First-principles data

crystal & space group & system & theory & mean atomic volume [Å³ per atom] & lab value \\
\hline
Ti2PN & P4/mmm & at 12 GPa & MACE-MPA-0 (machine-learned potential) & 11.7 & - \\
YGa3In2N6 & P3m1 & - & GGA-PBEsol & 13.8 & - \\
AlGa2SbAs2 & P3m1 & - & r2SCAN+D3(BJ) & 24.6 & - \\
WVN2 & Imm2 & - & PET-OMAD-S (machine-learned potential) & 9.3 & - \\
In2BaSi2O8 & P-3 & - & GGA-PBEsol & 16.8 & - \\
diamond-cubic germanium & Fd-3m & - & GGA-PBEsol & 22.8 & volume 22.64 Å³/atom (298 K, diffraction) \\
Ta2LiAgO6 & Cmmm & at 3 GPa & PET-OMat-S+D3(BJ) (machine-learned potential) & 11.7 & - \\
Ti2Sc2O7 & C2/m & +0.75% biaxial strain in the (010) plane & rigid-ion Morse (force field) & 13.3 & - \\
CdK4P2 & R-3m & - & r²SCAN & 36.1 & - \\
Cu2O & Pn-3m & - & PET-MAD-S 1.6 (machine-learned potential) & 12.7 & volume 12.97 Å³/atom (diffraction) \\
ordered Mg0.6Cd0.4O & Immm & +3% biaxial strain in the (001) plane & LDA & 11.2 & - \\
TaScBa2O6 & Pmm2 & - & MACE-MPA-0 (machine-learned potential) & 14.5 & - \\
AlInNSb & P3m1 & - & PET-OMat-S (machine-learned potential) & 22.2 & - \\
lisitsynite (KBSi2O6) & - & - & PET-OMat-S+D3(BJ) (machine-learned potential) & 12.3 & volume 12.23 Å³/atom (diffraction) \\
Be2TlBO3F2 & R32 & - & PET-MAD-S 1.6 (machine-learned potential) & 12.4 & volume 12.60 Å³/atom (293 K, diffraction) \\
CuPt-ordered InGaSb2 & R3m & - & PET-OMat-S (machine-learned potential) & 33.3 & - \\